Simulation summary

- tetragonal BaFe$_{2}$As$_{2}$, -2.25% equibiaxial strain in (110): r2SCAN meta-GGA (remark: doubtful) average DOS within approximately ±0.2 eV of the Fermi level 0.591 states/eV per atom
- In$_{5}$Sn (R32): DFT (PBE) average DOS within approximately ±0.2 eV of the Fermi level 0.474 states/eV per atom
- IrO$_{2}$, freestanding sheet, in-plane strain: +0.5%, biaxial: DFT (PBEsol) average DOS within approximately ±0.2 eV of the Fermi level 0.849 states/eV per atom, strain energy 0.981 meV atom⁻¹, mean normal membrane stress (tension positive) 1.012 N/m
- NbTiGe$_{2}$Si$_{2}$ (F222): DFT (PBE) average DOS within approximately ±0.2 eV of the Fermi level 0.295 states/eV per atom, G$_{H}$ 106.0 GPa, VRH Young's modulus 254.3 GPa
- MnGaSe$_{2}$Br (P2/m): MS2 (remark: not the ground state) average DOS within approximately ±0.2 eV of the Fermi level 0.024 states/eV per atom, spin polarisation in the vicinity of the Fermi level 11.17 %, largest on-site spin moment 4.485 μB
- NaGe$_{2}$ (P$\bar{3}$m1): DFT (PBE) average DOS within approximately ±0.2 eV of the Fermi level 0.471 states/eV per atom, Fermi velocity averaged over the Fermi surface 4.963 10⁵ m/s
- Ta2Te (P4/nmm): LDA (VWN) average DOS within approximately ±0.2 eV of the Fermi level 0.722 states/eV per atom
- Ta$_{2}$NbN$_{3}$ (P$\bar{6}$), -1% equibiaxial strain in (10$\bar{1}$0): DFT (PBE) (remark: doubtful: the average over energy may be far from the value at the Fermi level itself, and can even change the other way) average DOS within approximately ±0.2 eV of the Fermi level 0.106 states/eV per atom
- TiNbC$_{2}$ (P4/mmm): WC average DOS within approximately ±0.2 eV of the Fermi level 0.317 states/eV per atom, Fermi velocity averaged over the Fermi surface 6.300 10⁵ m/s
- Cd$_{3}$GaN (Pm$\bar{3}$m): RPBE average DOS within approximately ±0.2 eV of the Fermi level 0.617 states/eV per atom
- Y$_{2}$Au$_{2}$MgSn (P3m1): DFT (PBEsol) average DOS within approximately ±0.2 eV of the Fermi level 0.776 states/eV per atom
- SnPbGe2 (P-4m2): DFT (PBEsol) average DOS within approximately ±0.2 eV of the Fermi level 0.113 states/eV per atom, G$_{H}$ 23.89 GPa, VRH Young's modulus 61.21 GPa, elastic constant C$_{11}$ 82.53 GPa, elastic constant C$_{12}$ 21.87 GPa, elastic constant C$_{13}$ 35.60 GPa
- hcp Ru: DFT (PBEsol) average DOS within approximately ±0.2 eV of the Fermi level 0.810 states/eV per atom, Fermi velocity averaged over the Fermi surface 6.674 10⁵ m/s
- Heusler MnNi2Ge (Fm-3m), at 5 GPa: SCAN average DOS within approximately ±0.2 eV of the Fermi level 0.521 states/eV per atom, Fermi velocity averaged over the Fermi surface 5.174 10⁵ m/s, spin polarisation in the vicinity of the Fermi level -18.36 %, largest on-site spin moment 3.748 μB
- W$_{2}$N (P$\bar{3}$m1), with the lattice vectors of Ta$_{2}$N: r2SCAN+rVV10 average DOS within approximately ±0.2 eV of the Fermi level 0.762 states/eV per atom, Fermi velocity averaged over the Fermi surface 5.814 10⁵ m/s
- Cu$_{2}$Sb$_{2}$Se$_{5}$, freestanding sheet: DFT-LDA average DOS within approximately ±0.2 eV of the Fermi level 0.626 states/eV per atom
- SnSi4Ge5 (R3m): DFT-LDA average DOS within approximately ±0.2 eV of the Fermi level 0.056 states/eV per atom
- MnFe$_{4}$Co$_{2}$ (Fmm2): DFT (PBE) average DOS within approximately ±0.2 eV of the Fermi level 0.975 states/eV per atom, spin polarisation in the vicinity of the Fermi level -3.62 %, largest on-site spin moment 2.655 μB
- HfMo3N4 (P2/m): LAK average DOS within approximately ±0.2 eV of the Fermi level 0.441 states/eV per atom
- W$_{2}$Mo$_{2}$Ru$_{3}$Rh (Pm), uniaxially strained by -3.6% along [100]: r2SCAN meta-GGA average DOS within approximately ±0.2 eV of the Fermi level 0.770 states/eV per atom, strain energy 19.39 meV atom⁻¹, uniaxial stress (+ tensile, − compressive) -10.67 GPa
- TaNbN2 (Pmma), -0.5% uniaxial strain along [010]: DFT (PBE) average DOS within approximately ±0.2 eV of the Fermi level 0.185 states/eV per atom, strain energy 0.488 meV atom⁻¹, uniaxial stress (+ tensile, − compressive) -2.565 GPa
- K$_{2}$CoPdF$_{6}$ (P4/mmm): DFT (PBEsol) (remark: doubtful: a missing or small moment may come from starting with too little spin, or none) average DOS within approximately ±0.2 eV of the Fermi level 0.715 states/eV per atom, spin polarisation in the vicinity of the Fermi level -73.60 %
- Co$_{3}$LaB (Pm$\bar{3}$m): DFT-LDA average DOS within approximately ±0.2 eV of the Fermi level 0.731 states/eV per atom, spin polarisation in the vicinity of the Fermi level -45.79 %, largest on-site spin moment 0.259 μB
- FeAl (Pm-3m), +1.6% biaxial strain in the (001) plane: DFT-LDA average DOS within approximately ±0.2 eV of the Fermi level 1.043 states/eV per atom, Fermi velocity averaged over the Fermi surface 3.204 10⁵ m/s, spin polarisation in the vicinity of the Fermi level -74.51 %, largest on-site spin moment 0.764 μB, strain energy 5.568 meV atom⁻¹, direction-averaged in-plane stress σ$_{ip}$ (positive for tension) 4.544 GPa; vs lab value: unstrained FeAl (Pm-3m): ordered moment = 0 μB (for Fe)
- La$_{3}$In (P6$_{3}$/mmc), -3.6% equibiaxial strain in (10$\bar{1}$0): DFT (PBEsol) average DOS within approximately ±0.2 eV of the Fermi level 1.208 states/eV per atom, strain energy 18.69 meV atom⁻¹, direction-averaged in-plane stress σ$_{ip}$ (positive for tension) -2.711 GPa
- RuWO$_{5}$ (I4mm), external pressure of 1.5 GPa: rSCAN average DOS within approximately ±0.2 eV of the Fermi level 0.361 states/eV per atom, spin polarisation in the vicinity of the Fermi level -40.66 %, largest on-site spin moment 0.963 μB
- Cd$_{3}$MnAs$_{2}$I$_{2}$ (P3m1), uniaxially strained by +1% along [1$\bar{1}$00]: DFT (PBEsol) (remark: doubtful) average DOS within approximately ±0.2 eV of the Fermi level 0.125 states/eV per atom, spin polarisation in the vicinity of the Fermi level -44.36 %
- PbZnSe$_{2}$ (R$\bar{3}$m), external pressure of 1 GPa: DFT-LDA average DOS within approximately ±0.2 eV of the Fermi level 0.061 states/eV per atom
- TaWMo$_{2}$P$_{4}$ (Pmm2), -0.8% equibiaxial strain in (001): revPBE average DOS within approximately ±0.2 eV of the Fermi level 0.376 states/eV per atom
- Mn$_{2}$PCl (P3m1), treated as non-magnetic: DFT-LDA average DOS within approximately ±0.2 eV of the Fermi level 0.956 states/eV per atom, Fermi velocity averaged over the Fermi surface 1.914 10⁵ m/s
- Ta2Cr3CN4 (Amm2), on the lattice of Ta2Nb3CN4: revPBE average DOS within approximately ±0.2 eV of the Fermi level 0.496 states/eV per atom, spin polarisation in the vicinity of the Fermi level 44.26 %, largest on-site spin moment 1.632 μB
- ZrCr$_{3}$N$_{4}$ (R$\bar{3}$m): DFT (PBE) (remark: doubtful) average DOS within approximately ±0.2 eV of the Fermi level 0.457 states/eV per atom, spin polarisation in the vicinity of the Fermi level 35.81 %, largest on-site spin moment 2.679 μB